Calculated properties

Crystal & Symmetry & System & expt. & Theory & Remark & Result \\
\hline
InW3Re3S8 & R3 & - & - & r²SCAN+rVV10 & - & bulk modulus 69 GPa \\
Al15V3W22O96 & P1 & - & - & HSE06 & - & calculated electronic band gap 1.23 eV \\
HfSnS3 & Pnma, No. 62 & - & volume 23.42 Å³/atom (diffraction) & r²SCAN+rVV10 & - & volume per atom 22.1 Å3/atom \\
Li3SbTe3 & Pna21 & (210) surface & - & r²SCAN+rVV10 & a learned potential puts a cut that couldn't be used 0.07 J/m² lower & depth of the valence band maximum below the vacuum level in semilocal DFT 5.16 eV; semi-local DFT electron affinity (EA) 3.48 eV \\